First-principles data

According to PBEsol, NbTiSr2O6 (#123) (uniaxial strain ∥ [110]: +1.6%) has an electronic density of states near the Fermi level (within about 0.2 eV) of 0.193 states/eV per atom, an energy difference ΔE with respect to the unstrained lattice of 2.242 meV per atom and a longitudinal stress in uniaxial tension (+) or compression (−) of 3.826 GPa. According to PBE+D3(BJ), W3TaS6Te2 (#187) ((0001) plane strained biaxially by -1.5%) has a lattice constant a of 3.213 angstrom, a c-axis length of 25.11 angstrom, a density ρ of 8.729 g cm⁻³, a mean nearest-neighbor separation of 2.496 angstrom, a shortest S–neighbor distance in the first coordination shell of 2.420 angstrom and a longest S bond length in the first coordination shell of 2.448 angstrom. At the r2SCAN level, ZnIn2Se4 (I-4) (+2.25% biaxial strain in the (001) plane) shows an ε(0) of 10. At the LDA level, TiTaSi2 (Immm) shows a calculated energy band gap of 0.0 eV. At the LDA level, a nanosheet of ordered WS1.5Se0.5 (both in-plane lattice constants changed by +1%) (remark: doubtful) shows an EA of 4.1 eV. At the PBEsol level, InAlAsSb (Pmm2) (+1% biaxial strain in the (001) plane) shows an average volume per atom of 29 Å³/atom. At the PBEsol level, SrLaFeTiO6 (F-43m) (remark: doubtful) shows a ΔH_f of -2.9 eV atom⁻¹. According to PBEsol, Cd2Hf3Ca3C2 (#115) ((001) plane strained biaxially by -1.5%) has a calculated energy band gap of 0.0 eV. According to r2SCAN, BaTe2 (#140) ((001) plane strained biaxially by +2%) (remark: without LO-TO splitting) has a top zone-centre optical mode of 176 cm^-1. At the HSE06@PBE level, NbLiS3 (#161) shows a calculated direct band gap of 2.000 eV. At the PBEsol level, Ti3W3Ir2 (Pmm2) (+2.4% biaxial strain in the (001) plane, other dimensions held) shows a calculated energy band gap of 0.0 eV. According to B3LYP, zinc-blende GaSb (F-43m) (+2% uniaxial strain along [110]) has a calculated direct band gap of 0.605 eV. Measurements on unstrained GaSb (F-43m) find a band gap of 0.73 eV (298 K). At the MACE-MPA-0 (machine-learned potential) level, Cu2CdZn2O5 (R3m) shows an average volume per atom of 13 Å³/atom. According to PBE, Mn3Ti3Si8 (#25) has an average volume per atom of 14 Å³/atom. According to r2SCAN+D3(BJ)-ATM, VO2 (#14) has an average volume per atom of 9 Å³/atom. Measurements on it find a volume of 9.84 Å³/atom (diffraction). At the r2SCAN level, H2Cd2SiO5 (Imm2) shows an average volume per atom of 14 Å³/atom. According to r2SCAN, GeTe3S (#8) (remark: doubtful: it includes the strain energy of another functional's geometry) has a ΔH_f of 0.1 eV atom⁻¹. According to revPBE+D3(BJ), cubic PbRbBr3 (#221) (at the lattice parameters of CsPbBr3) has a Poisson's ratio (Voigt–Reuss–Hill average) of 0.300. At the PBE+D3(BJ) level, NbTa2Te6 (#8) ((100) plane strained biaxially by -0.75%) shows an average volume per atom of 25 Å³/atom. According to r2SCAN, Ga2Y (#191) (remark: without LO-TO splitting) has a top zone-centre optical mode of 279 cm^-1. According to r2SCAN, MoTiN2 (#164) has a Fermi velocity averaged over the Fermi surface of 3.626 10⁵ m/s. At the PBE0@PBE level, MoSnO5 (#31) shows a calculated energy band gap of 3.2 eV. At the PBEsol level, TiSi (#65) (uniaxial strain ∥ [100]: -1%) shows a calculated energy band gap of 0.0 eV. When unstrained TiSi (Pnma) is measured, the band gap is 0 eV (metallic, no gap). At the PBE level, In4Co2Sc5 (#55) shows an average volume per atom of 20 Å³/atom.